DFT results

Within DFT-HSE06, monoclinic Li₂PtO₃ (lithium platinate) [#12] ([100] axis strained uniaxially by +2.25%) is found to have a calculated electronic band gap of 3.72 eV. As measured, unstrained Li2PtO3 (C2/m) has a band gap of 2.3 eV (UV-visible reflectance).